Computed values

Compound	Space group	Method	Formation energy per atom [eV atom⁻¹]	measured
olivine-type Tm₂ZnS₄	-	revTPSS	-1.7	-
CsCl-type ZrIr	-	GGA-PBE	-0.8	-
SrGeO3	Pm-3m	r²SCAN0	-2.5	-
cubic KNbO₃	No. 221	GGA-PBEsol	-2.6	KNbO3 (orthorhombic perovskite, Amm2): formation enthalpy = -1336 kJ/mol (powder, 298 K, oxide melt solution calorimetry with thermochemical cycle)
monoclinic BaCuB₂O₅	No. 5	r²SCAN0	-2.5	-
tetragonal TmAu₂	No. 139	revTPSS	-0.9	-
hexagonal LaCu₂	No. 191	BLYP	-0.4	-
L12 LuPt₃	-	SCAN	-1.2	-